First-principles data

1. Ta2Mn (I4/mmm): DFT (PBEsol) volume per atom 15.2 Å³ per atom
2. CrIr3 (Pm-3m): PET-OMat-S (machine-learned potential) volume per atom 13.9 Å³ per atom
3. potassium sodium zinc hydride (KNa2ZnH5) (Immm), -1% biaxial strain in the (001) plane: DFT (PBEsol) volume per atom 12.5 Å³ per atom
4. B7N5As2 (I-4m2): GFN1-xTB (tight binding) volume per atom 7.9 Å³ per atom
5. TaAs2 (tantalum diarsenide) (P6_222): OFR2 volume per atom 16.6 Å³ per atom
6. intermetallic RuNi2Al3 (P-3m1): hybrid DFT (HSE06) volume per atom 12.3 Å³ per atom
7. SnGeS4 (I-4): hybrid DFT (HSE06) volume per atom 27.1 Å³ per atom
8. magnesium cadmium selenide (MgCd5Se6) (R3): DFT (r2SCAN) volume per atom 28.4 Å³ per atom
9. lithium magnesium platinum arsenide (LiMgPtAs) (F-43m): DFT (PBEsol) volume per atom 15.1 Å³ per atom
10. BaO2 (barium peroxide) (Immm): hybrid DFT (HSE06) volume per atom 18.3 Å³ per atom [measured: BaO2 (I4/mmm): volume = 16.52 Å³/atom (diffraction)]
11. sodium rubidium telluride (NaRbTe) (P-62m): MACE-MPA-0 (machine-learned potential) volume per atom 40.6 Å³ per atom
12. Au2MgSiTe4 (I-4): DFT (PBEsol) volume per atom 29.9 Å³ per atom
13. sodium beryllium arsenide (Na4BeAs2) (R-3m): DFT (PBEsol) volume per atom 24.8 Å³ per atom
14. stannite Ag2CdGeSe4: DFT (LDA) volume per atom 25.0 Å³ per atom
15. titanium tungsten molybdenum silicide (TiWMo2Si8) (P4/mmm): PET-OMat-S (machine-learned potential) volume per atom 13.8 Å³ per atom
16. YAP (yttrium orthoaluminate), -1.2% uniaxial strain along [100]: r²SCAN+D3(BJ) volume per atom 10.0 Å³ per atom [measured: unstrained YAlO3 (P63/mmc): volume = 12.34 Å³/atom (diffraction)]